Simulation summary

When lutetium phosphate (Cmcm) is calculated with PBEsol, the rise of pressure for each kelvin at fixed volume and 300 K by PBEsol is 2.89 MPa/K and the spread of the thermal expansion among the three axes at 300 K by PBEsol is 11.8 10⁻⁶/K.

We ran r2SCAN+rVV10, averaged at 300 K on BaCaTe<sub>2</sub> (R-3m) and found that its mean hole mass is 0.58 mₑ.

When NaSnTe (P-3m1) is calculated with vdW-DF3-opt2, the formation energy is -0.42 eV/atom.

When SrCaZr<sub>2</sub>O<sub>6</sub> (P2<sub>1</sub>/m) is calculated with r²SCAN, the volume is 13.4 Å³/atom.

We ran vdW-DF-cx on tin telluride (R-3m) and found that its formation energy is -0.21 eV/atom. As measured, SnTe (Fm-3m) has a formation enthalpy of -59.4 kJ/mol.

When strontium bromide iodide (Pbcm) is calculated with a symmetry test for piezoelectricity, the largest harvesting figure e31,f²/ε is 0.0 GPa, the hydrostatic piezoelectric coefficient is 0.0 pC/N, the largest piezoelectric shear coefficient is 0.0 pC/N and the largest coupling of a shear thickness vibration is 0.0 %.

When LiBiTe<sub>2</sub> (R-3m) (temperature: 300, doping: 20) is calculated with scattering in proportion to the density of states in r2SCAN with spin-orbit coupling, the Seebeck coefficient with 10²⁰ electrons per cm³ at 300 K, with scattering in proportion to the density of states is -11 μV/K and the Seebeck coefficient with 10²⁰ holes per cm³ at 300 K, with scattering in proportion to the density of states is 93 μV/K.

When K2LuScS4 (P-3m1) is calculated with HSE06, the computed least direct gap is 3.74 eV, the density is 3.69 g/cm³ and the energy above competing phases is 10 meV/atom.

We ran r2SCAN+D4 on Ga<sub>2</sub>SeS (Pnma) and found that its formation energy is -0.72 eV/atom.

When MoN (P63/mmc) is calculated with phonons alone in PBEsol, at 300 K, the mean free path of electrons at 300 K is 5.3 nm.

We ran r2SCAN, of the electrons alone, at long wavelengths on K<sub>2</sub>NbSbO<sub>6</sub> (I4/mmm) and found that its refractive index is 2.131 and its birefringence is 0.021.

We ran r2SCAN+D4 on ZrTi<sub>2</sub>S<sub>6</sub> (C2/m) (remark: without LO-TO splitting) and found that its highest zone-center phonon is 375 cm-1.

We ran Boltzmann equation in PET-MAD, on a structure that the potential relaxed and DFT didn't on Li<sub>2</sub>Th<sub>3</sub>As<sub>2</sub>O<sub>4</sub> (I4/mmm) (temperature: 300) and found that its mean lattice thermal conductivity at 300 K by the Boltzmann equation in a learned potential is 6.88 W/(m K), its lattice thermal conductivity in its best direction at 300 K by the Boltzmann equation in a learned potential is 9.18 W/(m K), its lattice thermal conductivity in its worst direction at 300 K by the Boltzmann equation in a learned potential is 2.30 W/(m K), its ratio of the best direction's lattice thermal conductivity to the worst's at 300 K by the Boltzmann equation in a learned potential is 3.99, its mean lattice thermal conductivity with one isotope of each element at 300 K by the Boltzmann equation in a learned potential is 7.12 W/(m K) and its mean width of the phonons, as a share of their frequency, at 300 K by the Boltzmann equation in a learned potential is 1.4 %.

When Cd3In2Te6 (R3) is calculated with HSE06, the computed least direct gap is 1.45 eV.

When AlSi<sub>2</sub>P (Pmm2) is calculated with r²SCAN, the volume is 20.5 Å³/atom.

When Sr<sub>2</sub>Cu<sub>2</sub>O<sub>5</sub> (Pbam) is calculated with r²SCAN, the mean absorption of a small sphere in water from 400 to 700 nm is 44.9 μm² per μm³.

When Y<sub>2</sub>TcH<sub>6</sub> (Fm-3m) (no spin) is calculated with r²SCAN, the formation energy is -0.61 eV/atom.

We ran LDA on TiMoRe<sub>2</sub> (Fm-3m) and found that its depth of absorption at 30.4 nm by TDDFT is 9.0 nm, its depth of absorption at 58.4 nm by TDDFT is 5.7 nm, its reflectance at 30.4 nm by TDDFT is 1.75 % and its reflectance at 58.4 nm by TDDFT is 35.7 %.

When NH<sub>4</sub>ClO<sub>3</sub> (R3m) is calculated with HSE06, the computed band gap is 7.05 eV.

We ran r²SCAN on inverse perovskite Sr3PbN and found that its density is 5.54 g/cm³, its energy above competing phases is -60 meV/atom, its cohesive energy is 3.36 eV/atom and its states at Fermi level is 0.71 per eV per atom.

When Bi<sub>2</sub>SnSe<sub>4</sub> (R-3m) is calculated with r2SCAN+rVV10, the lowest optical vibration is 30 cm⁻¹ and the highest vibration at Γ, with the longitudinal shift is 179 cm⁻¹.

We ran r²SCAN on Ba<sub>2</sub>MgF<sub>6</sub> (P-3m1) (remark: without LO-TO splitting) and found that its highest zone-center phonon is 454 cm-1.

We ran HSE06 on Bi<sub>2</sub>MoO<sub>6</sub> (Fmm2) and found that its computed band gap is 3.34 eV. In experiments on Bi2MoO6 (Pca21), the band gap is 2.7 eV (approximate value).

When BaHfN<sub>2</sub> (P4/nmm) is calculated with PBE, the holes' distance to the next band at their edge is 0.00 eV.

We ran PBEsol on SrSnGe (P3m1) and found that its volume is 28.4 Å³/atom.

We ran r²SCAN on VBO<sub>4</sub> (I-4) and found that its density is 2.49 g/cm³, its energy above competing phases is 15 meV/atom and its cohesive energy is 6.19 eV/atom.

We ran r²SCAN on Sr<sub>6</sub>Pd<sub>3</sub>P<sub>5</sub> (Cm) and found that its density is 4.42 g/cm³, its energy above competing phases is 66 meV/atom, its cohesive energy is 3.96 eV/atom and its states at Fermi level is 0.29 per eV per atom.

We ran HSE06 on bismuth sulfobromide (Pnma) and found that its computed least direct gap is 2.77 eV. Experiment gives BiSBr (Pnma) a smallest direct gap of 2.03 eV (film, photothermal deflection spectroscopy).

When Nd<sub>6</sub>Ti<sub>8</sub>O<sub>25</sub> (Cmc2<sub>1</sub>) is calculated with r²SCAN, the volume is 12.4 Å³/atom.

We ran a learned potential, harmonic, on a structure that the potential relaxed and DFT didn't on LaBiF<sub>6</sub> (Pm) and found that its lowest optical phonon at Γ (negative if imaginary) by a learned potential is 50 cm⁻¹, its highest phonon at Γ without the LO shift by a learned potential is 464 cm⁻¹, its lowest phonon among the waves that double the cell (negative if imaginary) by a learned potential is -35 cm⁻¹, its most imaginary phonon (negative, or 0 if there is none) by a learned potential is -35 cm⁻¹ and its top of the phonon spectrum by a learned potential is 500 cm⁻¹.

We ran r²SCAN on Nd2TiO2N2 (P4/nmm) (no spin) and found that its volume is 14.3 Å³/atom.

When NaGaI<sub>3</sub>Br (P2<sub>1</sub>/c) is calculated with G0W0 with spin-orbit coupling, the computed band gap is 4.67 eV.